Computed values

- TaTiW2 (Imm2): GGA-PBEsol electronic DOS in a window of about ±0.2 eV centered on the Fermi energy 0.897 states/eV per atom, average band velocity magnitude at EF 4.293 10⁵ m/s, polycrystalline shear modulus in the Voigt-Reuss-Hill approximation 81.64 GPa, Young's modulus (Voigt–Reuss–Hill average) 218.7 GPa, Voigt-Reuss-Hill Poisson ratio ν_VRH 0.340, polycrystalline P-wave velocity 4.681 km s⁻¹
- Mg3HfZr2N6 (C2/m): GGA-PBEsol static εr 47.1
- MoW2 (Cmcm): r²SCAN lowest zone-center optical phonon frequency (negative if imaginary) 120.8 cm⁻¹
- CdP4 (P21/c), using the MgP4 cell parameters: HLE16 calculated Eg 1.08 eV [measured: unstrained CdP4 (P21/c): band gap 0.91 eV]
- AlCoNiTi (F-43m): r²SCAN (remark: doubtful: a missing or small moment may come from starting with too little spin, or none) volume per atom 12.3 Å3/atom
- Al6NiRh3 (Amm2): MACE-MPA-0 (machine-learned potential) (remark: doubtful: the cell and its end members may not have kept one structure) energy of mixing ΔE_mix (reference states: Ni2Al3 and Rh2Al3, both in space group I4/mmm) 9.809 meV atom⁻¹
- Al2C2NbZr3 (P3m1): r²SCAN unit-cell edge length a 3.258 angstrom, unit-cell parameter c 14.43 angstrom, density ρ 5.566 g cm⁻³, mean nearest-neighbour distance 2.439 angstrom
- Al4TaZr (F-43m): PET-MAD-S 1.6 (machine-learned potential) polycrystalline P-wave velocity 6.553 km s⁻¹, S-wave velocity of the polycrystalline material 4.081 km s⁻¹, Debye temperature derived from elastic moduli 527.3 K
- F4HgSr (P4/mmm), using the CaHgF4 cell parameters: r²SCAN optical transition energy (median) 13.09 eV
- Pd3PtSi4Ti2Zr2 (Fmm2): GGA-PBEsol CBM effective mass 0.96 m_0
- hexagonal MoP, under biaxial strain of +0.5% in the (0001) plane: HSE volume per atom 14.2 Å3/atom [measured: unstrained MoP (P-6m2): volume 14.35 Å³/atom (diffraction)]
- Ge2Pb2Sn (Imm2): r²SCAN density ρ 6.925 g cm⁻³, mean nearest-neighbour distance 2.714 angstrom, unit-cell edge length a 4.412 angstrom, cell parameter along the b axis 4.475 angstrom, unit-cell parameter c 32.96 angstrom, ⟨d⟩ from the Pb site to its 4 NNs 2.895 angstrom
- B7N3P2Sb2 (R3m): GAM electronic DOS in a window of about ±0.4 eV centered on the Fermi energy 0.123 states/eV per atom
- As7Ge4N (R3), using the Si4As7N cell parameters: GGA-PBEsol calculated Eg 0.00 eV
- BaAu2SiTe3Se (P1): LDA calculated Eg 0.80 eV
- Sc2PbTiO6 (R3), +3.6% biaxial strain in the (0001) plane, other dimensions held: r2SCAN+rVV10 calculated Eg 2.73 eV